DFT results

compound & space group & system & theory & remark & result & measured \\
\hline
CuAgRbBr₄ & P4₂/mmc, #131 & under biaxial strain of +2% in the (100) plane & PET-OMat-S (machine-learned potential) & - & strain energy per atom 2.106 meV atom⁻¹; mean biaxial stress (tension positive) 0.444 GPa & - \\
Tl₃GeF₇ & P4/mbm, #127 & - & GGA-PBEsol & - & volume 17.0 A^3/atom & - \\
Ta₂SrBa₃O₉ & P6₃/mmc, #194 & under biaxial strain of -1.6% in the (10-10) plane & r²SCAN & - & volume 16.4 A^3/atom & unstrained Ta2SrBa3O9 (P63/mmc): volume 16.34 Å³/atom (diffraction) \\
Si5Ge2Sn3 & R3m & - & LDA & - & volume 23.5 A^3/atom & - \\
Sr2ZrSnO6 & Amm2 & - & MACE-MPA-0 (machine-learned potential) & - & lowest zone-center optical phonon frequency (negative if imaginary) 26.56 cm⁻¹ & - \\
GaSc₃C & Pm-3m, #221 & - & PBE+rVV10L & - & Hill-averaged shear modulus GH 88.03 GPa; E_Hill 205.7 GPa; C11 237.9 GPa; C12 36.12 GPa; C44 80.36 GPa; isotropic Poisson ratio (VRH) 0.168 & - \\
face-centered cubic gold & - & - & GGA-PBEsol & - & average DOS within approximately ±0.2 eV of the Fermi level 0.283 states/eV per atom; mean magnitude of the group velocity on the Fermi surface 13.40 10⁵ m/s; Hill-averaged shear modulus GH 24.47 GPa; E_Hill 70.16 GPa; C12 167.4 GPa; C44 36.35 GPa & shear modulus 27 GPa, Young's modulus 77 GPa (298 K, commercially pure), C12 157 GPa (fcc), C44 42 GPa (cubic, single crystal, 296.5 K) \\
GeBiSbTe₄ & I-4m2, #119 & - & LDA & - & lowest zone-center optical phonon frequency (negative if imaginary) -89.49 cm⁻¹ & - \\
Pb2BiTaO6 & I4/m & - & GGA-PBE & - & theoretical electronic band gap 1.47 eV & - \\
V₂Nb₂CaO₁₁ & R-3m, #166 & - & r²SCAN & - & largest atomic spin magnetic moment 0.000 μ_B & - \\
ordered Hf₀.₂₅Ti₀.₇₅S₂ & Cm, #8 & - & HSE & - & theoretical minimum direct band gap 1.403 eV & - \\
ordered Hf₀.₂₅Zr₀.₇₅O₂ & Pmm2, #25 & +3% (001) biaxial strain, out-of-plane dimension fixed & GGA-PBE & - & electron band mass 0.81 mₑ & - \\
NiClI & - & nanosheet & GGA-PBEsol & - & magnetic moment per atom 0.65 μB per atom & - \\
hcp Mg & P63/mmc & +2% biaxial strain in the (0001) plane & PET-OMAD-S (machine-learned potential) & - & strain energy per atom 4.026 meV atom⁻¹; mean biaxial stress (tension positive) 1.377 GPa & - \\
NbBiSr₂O₆ & Pmm2, #25 & - & GGA-PBE & - & theoretical electronic band gap 1.30 eV & - \\
WReMoNbS₈ & Pmm2, #25 & under biaxial strain of +2% in the (010) plane & r²SCAN+D3(BJ) & - & length of lattice vector a 3.301 angstrom; lattice parameter b 11.94 angstrom; cell length c 5.659 angstrom; density 6.072 g cm⁻³; average distance from each atom to its closest neighbor 2.415 angstrom; shortest W nearest-neighbour distance 2.426 angstrom & - \\
H₄MgCdO₄ & - & nanosheet, +2% equibiaxial in-plane strain & GGA-PBE & doubtful & orientationally averaged effective hole mass (harmonic average) 1.167 mₑ & - \\
RuTiSi & Pnma, #62 & - & GGA-PBEsol & - & volume 14.2 A^3/atom & RuTiSi (Ima2): volume 14.16 Å³/atom (diffraction) \\
WNbSSe₃ & P3m1, #156 & under biaxial strain of -1% in the (0001) plane & GFN1-xTB (tight binding) & - & average DOS within approximately ±0.2 eV of the Fermi level 0.797 states/eV per atom; strain energy per atom 1.640 meV atom⁻¹; mean biaxial stress (tension positive) -1.484 GPa & - \\
clinopyroxene magnesium metagermanate & C2/c, #15 & under 4.5 GPa & GGA-PBE & - & electron band mass 0.36 mₑ & - \\
rhombohedral KNbO3 & R3m & - & HSE06@PBE & - & theoretical minimum direct band gap 5.180 eV & - \\
HfGeSi₂O₈ & C2/m, #12 & - & GGA-PBEsol & - & density 6.449 g cm⁻³; average distance from each atom to its closest neighbor 1.827 angstrom; length of lattice vector a 8.781 angstrom; lattice parameter b 5.781 angstrom; cell length c 4.417 angstrom; conventional unit cell angle β 91.43 ° & - \\
NaBiS2 & R-3m & +1.6% biaxial strain in the (0001) plane, other dimensions held & GGA-PBEsol & - & average distance from each atom to its closest neighbor 2.865 angstrom; shortest S nearest-neighbour distance 2.838 angstrom; distance from S to its farthest first-shell neighbor 2.949 angstrom & - \\
NiCoNa₂O₄ & P-3m1, #164 & under biaxial strain of +0.8% in the (0001) plane & GGA-PBEsol & - & average DOS within approximately ±0.2 eV of the Fermi level 0.365 states/eV per atom; spin polarization near the Fermi level 77.77 %; largest atomic spin magnetic moment 0.735 μ_B; strain energy per atom 1.077 meV atom⁻¹; mean biaxial stress (tension positive) 2.601 GPa & - \\
Ni₂CoRuSi₈ & P2/m, #10 & -3% (001) biaxial strain, out-of-plane dimension fixed & PET-OMat-S (machine-learned potential) & - & strain energy per atom 26.67 meV atom⁻¹; mean biaxial stress (tension positive) -11.11 GPa & - \\
ordered Mg₀.₅Zn₀.₅O & P4/mmm, #123 & under biaxial strain of +1.5% in the (001) plane & GGA-PBEsol & - & strain perpendicular to the (001) plane -1.239 % & - \\
MoW₃TeSe₇ & Pm, #6 & under biaxial strain of -3% in the (001) plane & PBE+D3(BJ) & - & strain energy per atom 26.06 meV atom⁻¹; mean biaxial stress (tension positive) -6.718 GPa & - \\
CdZn3S2Te2 & Cmm2 & +1% biaxial strain in the (010) plane & PET-MAD-S 1.6 (machine-learned potential) & - & volume 25.6 A^3/atom & - \\
gamma-cuprous iodide & - & under biaxial strain of -1.5% in the (111) plane & GGA-PBEsol & doubtful & mean high-frequency relative permittivity 6.705; zero-frequency electronic refractive index (directional average) 2.589 & unstrained CuI (marshite, F-43m): refractive index 2.345 (at 589 nm); unstrained CuI (zincblende, F-43m): electronic permittivity 5.5 \\
ordered Hf₀.₅Ti₀.₅O₂ & P-4m2, #115 & lattice parameters set to HfSnO₄ values & GW (G0W0 from PBE) & - & theoretical electronic band gap 3.55 eV & Hf0.5Ti0.5O2 (orthorhombic, Pbcn): optical gap 3.42 eV (film, annealed, indirect allowed transition, XPS Hf:Ti 0.38:0.62, optical absorption) \\
Al₂CuAg & P2/m, #10 & - & PET-OMAD-S (machine-learned potential) & without LO-TO splitting & ω_max(Γ) 364 cm⁻¹ & - \\
SnAl₄Ni₁₅ & P4/mmm, #123 & - & GGA-PBE & - & enthalpy of formation -0.38 eV/atom & - \\